{"compound": "lithium zinc titanium oxide (Li₂ZnTiO₄)", "space_group": "Pm, no. 6", "method": "DFT-HSE06", "volume [Å³/atom]": 11.3}
{"compound": "LiZnHB₂O₅", "space_group": "P1, no. 1", "method": "DFT-HSE06", "volume [Å³/atom]": 9.6}
{"compound": "potassium hexahydro-closo-hexaborate", "space_group": "Fm3̄m, no. 225", "experiment": "volume = 12.33 Å³/atom (diffraction)", "method": "DFT-r2SCAN", "volume [Å³/atom]": 12.1}
{"compound": "sodium nickel titanium oxide (Na₂Ni₂TiO₅)", "space_group": "Cm, no. 8", "method": "r²SCAN+U", "volume [Å³/atom]": 10.2}
{"compound": "nickel technetium oxide (NiTcO₃)", "space_group": "R32, no. 155", "method": "r²SCAN+rVV10", "volume [Å³/atom]": 10.3}
{"compound": "intermetallic Ba₂AgAuBi₂", "space_group": "P6̄m2, no. 187", "method": "DFT-r2SCAN", "volume [Å³/atom]": 33.2}
{"compound": "potassium barium tin telluride (K₂BaSnTe₄)", "space_group": "I4̄2m, no. 121", "method": "r²SCAN+rVV10", "volume [Å³/atom]": 36.8}
{"compound": "Fe2InCrS6", "space_group": "P-1", "method": "DFT-r2SCAN", "volume [Å³/atom]": 20.0}
{"compound": "CrTcSbO6", "space_group": "P-421m", "method": "r²SCAN+U", "volume [Å³/atom]": 10.9}
{"compound": "Sc₂InCl₂F₅", "space_group": "Amm2, no. 38", "method": "r²SCAN+rVV10", "volume [Å³/atom]": 20.6}
{"compound": "yttrium rhodium carbide (YRh₃C)", "space_group": "Pm3̄m, no. 221", "method": "DFT-PBE", "volume [Å³/atom]": 14.5}
{"compound": "titanium iron hydride (TiFeH₆)", "space_group": "R3̄, no. 148", "method": "DFT-PBE", "volume [Å³/atom]": 5.8}
{"compound": "ScVAl4", "space_group": "F-43m", "method": "DFT-r2SCAN", "volume [Å³/atom]": 16.5}
{"compound": "silver nickel chloride (Ag₃NiCl₈)", "space_group": "P3̄, no. 147", "method": "r²SCAN+U", "volume [Å³/atom]": 24.2}
{"compound": "cadmium gallium aluminum sulfide (Cd₄Ga₃Al₅S₁₆)", "space_group": "I4̄, no. 82", "method": "r²SCANh", "volume [Å³/atom]": 22.7}
{"compound": "nickel indium telluride (NiIn₂Te₄)", "space_group": "I4/m, no. 87", "method": "DFT-r2SCAN", "volume [Å³/atom]": 32.8}
{"compound": "lithium manganese nitride (Li₂MnN₂)", "space_group": "I4̄2d, no. 122", "method": "DFT-r2SCAN", "volume [Å³/atom]": 10.1}
{"compound": "GdAlF6", "space_group": "R-3", "method": "DFT-r2SCAN", "volume [Å³/atom]": 14.8}
{"compound": "lithium beryllium molybdenum oxide (Li₂BeMo₂O₅)", "space_group": "Cm, no. 8", "method": "r²SCAN+U", "volume [Å³/atom]": 9.5}
{"compound": "cesium potassium tin iodide (CsKSnI₆)", "space_group": "Cm, no. 8", "method": "r²SCAN+rVV10", "volume [Å³/atom]": 42.5}
{"compound": "Hg4AsSeI", "space_group": "R3m", "method": "r²SCAN+rVV10", "volume [Å³/atom]": 33.2}
{"compound": "ZnAlSbTe", "space_group": "Pmm2, no. 25", "method": "r²SCAN+rVV10", "volume [Å³/atom]": 28.7}
{"compound": "silver diphosphide", "space_group": "P2₁/c, no. 14", "experiment": "volume = 18.76 Å³/atom (diffraction)", "method": "DFT-PBE", "volume [Å³/atom]": 19.3}
{"compound": "lithium rhodium osmium oxide (Li₄RhOsO₆)", "space_group": "C2, no. 5", "method": "DFT-r2SCAN", "volume [Å³/atom]": 9.0}